[DFT (PBE)] gallium monoarsenide (GaAs) (P63/mmc, #194): volumetric mass density = 6.051 g/cm³, average nearest-neighbour interatomic distance = 2.709 Å, a-axis lattice constant = 3.775 Å, lattice parameter c = 6.432 Å, shortest Ga–X distance (X any atom) = 2.709 Å; vs expt.: GaAs (cubic, F-43m): density = 5.32 g/cm³ (298 K)
[DFT (PBEsol)] SnTi3Te8 (P-4): volumetric mass density = 6.513 g/cm³, average nearest-neighbour interatomic distance = 2.711 Å, a-axis lattice constant = 6.344 Å, lattice parameter c = 8.129 Å, mean distance between the tellurium site and the 2 closest atoms = 2.785 Å
[DFT (PBEsol)] ordered AlP0.75Sb0.25 (Cm, #8): volumetric mass density = 2.994 g/cm³, average nearest-neighbour interatomic distance = 2.397 Å, a-axis lattice constant = 13.21 Å, unit-cell parameter b = 3.984 Å, lattice parameter c = 6.905 Å, conventional unit cell angle β = 100.0 degrees
[DFT (PBEsol)] NiPt2 (Fm-3m, #225): volumetric mass density = 16.29 g/cm³, average nearest-neighbour interatomic distance = 2.458 Å, a-axis lattice constant = 5.678 Å, mean distance between the platinum site and the 4 closest atoms = 2.458 Å
[DFT (PBEsol)] ordered Mg0.25Cd0.5Hg0.25S (Cm, #8): volumetric mass density = 4.923 g/cm³, average nearest-neighbour interatomic distance = 2.487 Å, a-axis lattice constant = 13.61 Å, unit-cell parameter b = 4.116 Å, lattice parameter c = 7.070 Å, conventional unit cell angle β = 100.2 degrees
[DFT (PBEsol)] BaAu2PAs (I4mm, #107): volumetric mass density = 9.731 g/cm³, average nearest-neighbour interatomic distance = 2.639 Å, a-axis lattice constant = 4.601 Å, lattice parameter c = 10.27 Å, mean distance between the gold site and the 4 closest atoms = 2.693 Å
[DFT (PBEsol)] magnesium monosulfide (MgS) (F-43m, #216): volumetric mass density = 2.076 g/cm³, average nearest-neighbour interatomic distance = 2.446 Å, a-axis lattice constant = 5.649 Å, shortest Mg–X distance (X any atom) = 2.446 Å; vs expt.: a = 5.62 Å (zincblende); MgS (Fm-3m): density = 2.68 g/cm³ (pycnometry)
[DFT (PBEsol)] RuMoN2 (P-3m1, #164): volumetric mass density = 9.653 g/cm³, average nearest-neighbour interatomic distance = 2.143 Å, a-axis lattice constant = 2.859 Å, lattice parameter c = 5.468 Å, mean distance between the ruthenium site and the 6 closest atoms = 2.143 Å
[PBE+D3(BJ)] Mg3Ga2O5Cl2 (I4/mmm, #139): volumetric mass density = 3.764 g/cm³, average nearest-neighbour interatomic distance = 2.140 Å, a-axis lattice constant = 3.719 Å, lattice parameter c = 23.17 Å, mean radius of the first coordination shell around the magnesium site = 2.555 Å
[r2SCAN meta-GGA] perovskite CdVO3: volumetric mass density = 6.601 g/cm³, average nearest-neighbour interatomic distance = 1.976 Å, a-axis lattice constant = 5.334 Å, unit-cell parameter b = 7.562 Å, lattice parameter c = 5.272 Å, shortest Cd–X distance (X any atom) = 2.244 Å; vs expt.: a = 5.334, b = 7.523, c = 5.264 Å (X-ray powder diffraction refinement, on the paper's own axes)
[DFT (PBE)] HfNbO4 (Pc): volumetric mass density = 8.410 g/cm³, average nearest-neighbour interatomic distance = 2.068 Å, a-axis lattice constant = 5.021 Å, unit-cell parameter b = 5.215 Å, lattice parameter c = 5.059 Å, conventional unit cell angle β = 90.48 degrees
[DFT (PBEsol)] GaAlSe3 (Cm, #8): volumetric mass density = 5.020 g/cm³, average nearest-neighbour interatomic distance = 2.440 Å, a-axis lattice constant = 16.20 Å, unit-cell parameter b = 3.793 Å, lattice parameter c = 7.361 Å, conventional unit cell angle β = 102.7 degrees